First-principles data

Ga4AlAsPSb3 (space group #8), under uniaxial strain of +3% in the [001] direction by GGA-PBE => calculated energy band gap 0.00 eV
sulvanite-type Cu3TaSe4, under uniaxial strain of -1% in the [111] direction by GGA-PBE => length of lattice vector a 5.710 Å, density 6.131 g/cm^3, mean nearest-neighbour distance 2.461 Å, shortest Ta–X distance (X in the first shell) 2.460 Å, longest Ta bond length in the first coordination shell 2.461 Å; vs measured: unstrained Cu3TaSe4 (P-43m): a = 5.661 Å (single crystal, 298 K, single-crystal X-ray diffraction)
Sb2S3 (space group #166) by PET-OMat-S+D3(BJ) (machine-learned potential) => V/N 23.9 Å^3/atom; vs measured: Sb2S3 (Pnma): volume 24.37 Å³/atom (diffraction)
Hg2MgSTe2 (space group #44) by SevenNet-0 (machine-learned potential) => lowest q = 0 optical phonon frequency ν_opt (minus sign if imaginary) 10.30 cm-1
BiCrO3 (space group #155), under uniaxial strain of -3% in the [0001] direction, other dimensions fixed by PET-OMat-S (machine-learned potential) => lowest q = 0 optical phonon frequency ν_opt (minus sign if imaginary) 101.6 cm-1
Cs2PbSnI6 (space group P4/m) by PET-OMat-S (machine-learned potential) => lowest q = 0 optical phonon frequency ν_opt (minus sign if imaginary) -48.18 cm-1
YHg (space group #221) by vdW-DF-cx => D(E) averaged from about 0.2 eV below to about 0.2 eV above EF 1.178 states/eV per atom, mean magnitude of the group velocity on the Fermi surface 3.081 10⁵ m/s
perovskite CsCdF3, (001) in-plane biaxial strain of -1% by GGA-PBEsol => V/N 17.6 Å^3/atom